Simulation summary

Cr₂ZnF₁₂ (P-1)
functional: r2SCAN+U+rVV10
ratio of bulk to shear moduli (K/G): 1.53
longitudinal sound velocity: 3.75 km/s
speed of sound (transverse waves): 2.22 km/s
average sound speed v_avg: 2.46 km/s
Debye temperature (ΘD): 322 K
minimum phonon thermal conductivity: 0.88 W/m-K

AsOBr (C2)
functional: r2SCAN+rVV10
ratio of bulk to shear moduli (K/G): 1.72
longitudinal sound velocity: 2.50 km/s
speed of sound (transverse waves): 1.43 km/s
average sound speed v_avg: 1.59 km/s
Debye temperature (ΘD): 165 K
minimum phonon thermal conductivity: 0.36 W/m-K

La2Ni3CuGe4 (P-4m2)
functional: r²SCAN
remark: metallic, and in good metals electrons carry most of the heat
ratio of bulk to shear moduli (K/G): 2.00
longitudinal sound velocity: 5.01 km/s
speed of sound (transverse waves): 2.74 km/s
average sound speed v_avg: 3.06 km/s
Debye temperature (ΘD): 352 K
minimum phonon thermal conductivity: 0.87 W/m-K

Sr2AlNbO6 (Fm-3m)
functional: r²SCAN
ratio of bulk to shear moduli (K/G): 1.60
longitudinal sound velocity: 7.84 km/s
speed of sound (transverse waves): 4.57 km/s
average sound speed v_avg: 5.07 km/s
Debye temperature (ΘD): 663 K
minimum phonon thermal conductivity: 1.8 W/m-K

Mg₂Ca₆Ba (C2/m)
functional: r²SCAN
remark: metallic, and in good metals electrons carry most of the heat
ratio of bulk to shear moduli (K/G): 2.08
longitudinal sound velocity: 3.96 km/s
speed of sound (transverse waves): 2.14 km/s
average sound speed v_avg: 2.39 km/s
Debye temperature (ΘD): 207 K
minimum phonon thermal conductivity: 0.39 W/m-K

Pb₃NiHo₅ (P6₃/mcm)
functional: r²SCAN
remark: metallic, and in good metals electrons carry most of the heat
ratio of bulk to shear moduli (K/G): 1.76
longitudinal sound velocity: 3.30 km/s
speed of sound (transverse waves): 1.88 km/s
average sound speed v_avg: 2.09 km/s
Debye temperature (ΘD): 209 K
minimum phonon thermal conductivity: 0.44 W/m-K

AlLiCs₂H₆ (P-3m1)
functional: r²SCAN
ratio of bulk to shear moduli (K/G): 1.47
longitudinal sound velocity: 3.46 km/s
speed of sound (transverse waves): 2.07 km/s
average sound speed v_avg: 2.29 km/s
Debye temperature (ΘD): 269 K
minimum phonon thermal conductivity: 0.66 W/m-K

Ga₂SrH₂ (P-3m1)
functional: r²SCAN
remark: metallic, and in good metals electrons carry most of the heat
ratio of bulk to shear moduli (K/G): 1.08
longitudinal sound velocity: 4.82 km/s
speed of sound (transverse waves): 3.10 km/s
average sound speed v_avg: 3.40 km/s
Debye temperature (ΘD): 405 K
minimum phonon thermal conductivity: 0.98 W/m-K

Zr₄CoS₈ (C2/m)
functional: r²SCAN
remark: metallic, and in good metals electrons carry most of the heat
ratio of bulk to shear moduli (K/G): 1.57
longitudinal sound velocity: 5.12 km/s
speed of sound (transverse waves): 3.00 km/s
average sound speed v_avg: 3.33 km/s
Debye temperature (ΘD): 362 K
minimum phonon thermal conductivity: 0.83 W/m-K

Ir₆NbTi₅ (Immm)
functional: r²SCAN
remark: metallic, and in good metals electrons carry most of the heat
ratio of bulk to shear moduli (K/G): 2.52
longitudinal sound velocity: 5.28 km/s
speed of sound (transverse waves): 2.69 km/s
average sound speed v_avg: 3.01 km/s
Debye temperature (ΘD): 364 K
minimum phonon thermal conductivity: 0.98 W/m-K

PtEr (Pnma)
functional: r²SCAN
remark: metallic, and in good metals electrons carry most of the heat
ratio of bulk to shear moduli (K/G): 3.17
longitudinal sound velocity: 3.44 km/s
speed of sound (transverse waves): 1.62 km/s
average sound speed v_avg: 1.82 km/s
Debye temperature (ΘD): 196 K
minimum phonon thermal conductivity: 0.48 W/m-K

Ni₅V (C2/m)
functional: r²SCAN
remark: metallic, and in good metals electrons carry most of the heat
ratio of bulk to shear moduli (K/G): 2.33
longitudinal sound velocity: 6.42 km/s
speed of sound (transverse waves): 3.36 km/s
average sound speed v_avg: 3.75 km/s
Debye temperature (ΘD): 507 K
minimum phonon thermal conductivity: 1.5 W/m-K

Mg (R-3m)
functional: r²SCAN
remark: metallic, and in good metals electrons carry most of the heat
ratio of bulk to shear moduli (K/G): 1.83
longitudinal sound velocity: 6.18 km/s
speed of sound (transverse waves): 3.48 km/s
average sound speed v_avg: 3.87 km/s
Debye temperature (ΘD): 407 K
minimum phonon thermal conductivity: 0.91 W/m-K
experimental value: Mg (P63/mmc): longitudinal speed of sound = 5760 m/s, mean speed of sound = 3.409 km/s (Debye average of CRC Handbook measured speeds), Debye temperature = 396 K (calorimetric, low-temperature specific heat); Mg (phase not stated): transverse speed of sound = 3.05 km/s (polycrystal, drawn and annealed)

K₃TcO₂C₄N₄ (P-1)
functional: r²SCAN
ratio of bulk to shear moduli (K/G): 2.61
longitudinal sound velocity: 3.82 km/s
speed of sound (transverse waves): 1.92 km/s
average sound speed v_avg: 2.16 km/s
Debye temperature (ΘD): 240 K
minimum phonon thermal conductivity: 0.60 W/m-K

FeLa₂C₄ (Ibam)
functional: r²SCAN
remark: metallic, and in good metals electrons carry most of the heat
ratio of bulk to shear moduli (K/G): 2.34
longitudinal sound velocity: 5.26 km/s
speed of sound (transverse waves): 2.74 km/s
average sound speed v_avg: 3.07 km/s
Debye temperature (ΘD): 369 K
minimum phonon thermal conductivity: 0.97 W/m-K

SnGa₃Pt₂Sc₂ (Cm)
functional: r²SCAN
remark: metallic, and in good metals electrons carry most of the heat
ratio of bulk to shear moduli (K/G): 2.24
longitudinal sound velocity: 4.61 km/s
speed of sound (transverse waves): 2.44 km/s
average sound speed v_avg: 2.73 km/s
Debye temperature (ΘD): 311 K
minimum phonon thermal conductivity: 0.78 W/m-K